Computed values

Q: What does r²SCAN give for NbVO4 (P2_1/c) (non-spin-polarized)?
A: The electronic density of states near the Fermi level (within about 0.4 eV) is 0.743 states/eV per atom.

Task: estimate the PBE0@PBE result for indium phosphate (Pnma).
Answer: calculated energy gap 5.61 eV
Measurements on InPO4 (Cmcm) find a band gap of 3.8 eV.

Q: What does PBEsol give for Ni3Co3Fe2 (P4mm)?
A: The electronic density of states near the Fermi level (within about 0.2 eV) is 0.812 states/eV per atom, the DOS spin polarization near EF is -52.90 % and the largest on-site spin moment is 2.691 Bohr magnetons.

Task: estimate the PBE result for sodium metathioborate (R3m).
Answer: calculated energy gap 0.57 eV

Q: What does r²SCAN give for ordered Ge0.5Si4.5C (Cm) ((010)-plane biaxial strain: -3%)?
A: The maximum distance from C to its first-shell neighbors is 2.070 Å and the (010) out-of-plane strain is 1.869 %.

Task: estimate the MACE-MPA-0 (machine-learned potential) result for Ga2Pt3La (P6/mmm) ((0001)-plane biaxial strain: +3%).
Answer: elastic strain energy 21.20 meV atom⁻¹ and mean biaxial stress (tension positive) 5.602 GPa

Task: estimate the GFN1-xTB (tight binding) result for Ge3C (P-4m2).
Answer: lowest optical phonon frequency at Γ (imaginary shown as negative) 47.05 1/cm

Q: What does Tersoff (force field) give for ordered Ge0.125Si0.875 (R3) (+2.4% biaxial (0001) strain at constant perpendicular cell length)?
A: The elastic strain energy is 13.46 meV atom⁻¹ and the mean biaxial stress (tension positive) is 4.586 GPa.

Q: What does PBEsol give for Nb2TaHfSi4 (Pmmm) (P = 20 GPa)?
A: The electronic density of states near the Fermi level (within about 0.2 eV) is 0.433 states/eV per atom.

Task: estimate the PBE result for rhombohedral iron(III) fluoride (R-3c) (+3% biaxial (0001) strain at constant perpendicular cell length).
Answer: Γ-point frequency of the computational cell's topmost phonon branch 542.0 1/cm, largest on-site spin moment 3.837 Bohr magnetons, elastic strain energy 4.742 meV atom⁻¹ and mean biaxial stress (tension positive) 2.955 GPa
Measurements on unstrained FeF3 (rhombohedral, R-3c) find an ordered moment of 4.45 μB (for Fe, neutron diffraction).

Task: estimate the MACE-MPA-0 (machine-learned potential) result for ZrHfCo4Si4 (C2/m) (+1% strain applied along the [100] axis).
Answer: elastic strain energy 0.870 meV atom⁻¹ and uniaxial stress (+ tensile, − compressive) 2.044 GPa

Q: What does PBEsol give for ordered W0.75Mo0.25O3 (P4) (-2% strain applied along the [001] axis)?
A: The average lateral strain is 0.385 %.

Task: estimate the r2SCAN+rVV10 result for sodium octafluoroprotactinate(V) (I4/mmm) (-1.2% strain applied along the [001] axis).
Answer: mean atomic volume 12.9 A^3/atom
Measurements on unstrained Na3PaF8 (I4/mmm) find a volume of 13.38 Å³/atom (100 K, diffraction).

Q: What does r²SCAN give for LaNaGe2O6 (I-42m)?
A: The calculated energy gap is 1.88 eV.

Q: What does r²SCAN give for ordered SnS0.25Se0.75 (Pmmm)?
A: The formation energy is -0.40 eV atom⁻¹.

Task: estimate the r²SCAN result for MoHfCN (R3m).
Answer: electronic density of states near the Fermi level (within about 0.2 eV) 0.380 states/eV per atom and mean Fermi velocity ⟨vF⟩ 5.236 10⁵ m/s

Q: What does PBEsol give for Ir3Cr (Pm-3m)?
A: The electronic density of states near the Fermi level (within about 0.2 eV) is 0.711 states/eV per atom, the mean Fermi velocity ⟨vF⟩ is 5.535 10⁵ m/s, the DOS spin polarization near EF is 40.19 % and the largest on-site spin moment is 1.569 Bohr magnetons.

Q: What does MACE-MPA-0 (machine-learned potential) give for NbLaPb2O6 (P4/mmm)?
A: The formation energy is -2.05 eV atom⁻¹.

Task: estimate the HSEsol result for PtCs2C2 (P-3m1).
Answer: calculated smallest direct gap 1.909 eV

Task: estimate the PBEsol result for CZTS (I-4) (+1.5% strain applied along the [001] axis).
Answer: mean atomic volume 19.6 A^3/atom
When unstrained Cu2ZnSnS4 (I-4) is measured, the volume is 20.02 Å³/atom (293 K, diffraction).

Q: What does PBE give for a sheet of vanadium ditelluride (uniaxial strain of +0.75% in the sheet plane, transverse to the shortest primitive vector)?
A: The largest on-site spin moment is 0.991 Bohr magnetons, the elastic strain energy is 0.233 meV atom⁻¹ and the in-plane uniaxial stress (+ tensile, − compressive) is 0.299 N/m.

Q: What does PBEsol give for CuNa3O2 (Ibam) ((001)-plane biaxial strain: -1.6%)?
A: The mean atomic volume is 13.3 A^3/atom.

Task: estimate the PBE+D3(BJ) result for SnPtS2Se2 (Pm) (remark: doubtful: the gap is so narrow that the bands may be inverted).
Answer: conduction-band effective mass 0.60 m_e

Task: estimate the r2SCAN+D3(BJ)-ATM result for V2NbO6 (P-3m1).
Answer: DOS spin polarization near EF 100 % and largest on-site spin moment 1.280 Bohr magnetons

Q: What does PBEsol give for Sn2ZnMgO6 (Pm) (+1% strain applied along the [010] axis)?
A: The unit-cell edge length a is 7.017 Å, the lattice constant b is 3.451 Å, the c lattice constant is 9.780 Å, the theoretical density is 5.941 g/cm³, the average nearest-neighbor distance is 2.035 Å and the minimum first-shell coordination distance d_min of O is 2.008 Å.

Q: What does PET-OMAD-S (machine-learned potential) give for Si3Sb4 (P6_3/m) (remark: without LO-TO splitting)?
A: The highest optical phonon frequency at Γ is 334 1/cm.

Q: What does SevenNet-0+D3(BJ) (machine-learned potential) give for cubic spinel zinc germanate?
A: The formation energy is -1.59 eV atom⁻¹.

Q: What does LDA give for VTaO5 (Pm) (fixed TaNbO5 cell)?
A: The average nearest-neighbor distance is 1.858 Å and the average V-site bond length (6 nearest neighbors) is 1.964 Å.

Task: estimate the r²SCAN result for MnFeNi2 (I-4m2) (+3.6% biaxial strain in the (001) plane, other dimensions held) (remark: not the ground state).
Answer: mean Fermi velocity ⟨vF⟩ 4.686 10⁵ m/s and largest on-site spin moment 3.653 Bohr magnetons

Task: estimate the Stillinger-Weber (force field) result for Zn4S2SeTe (Pmm2) (-1% biaxial strain in the (010) plane).
Answer: mean atomic volume 22.6 A^3/atom

Q: What does PBEsol give for Ni2CoMn (C2/m) (remark: doubtful: it includes the strain energy of another functional's geometry)?
A: The formation energy is 0.08 eV atom⁻¹.

Q: What does SCAN give for chromium(II) iodide (P2_1)?
A: The largest on-site spin moment is 3.798 Bohr magnetons.
In experiments on CrI2 (Cmc21), the ordered moment is 2.95 μB (for Cr, 8 K, time-of-flight neutron powder diffraction).